How well do first-principles methods describe Li2Ba3V2O7Cl4 (C2/m)?

Volume
- calculated, r2SCAN: 18.62 Å³/atom
- experiment: 18.55 Å³/atom (293 K, diffraction)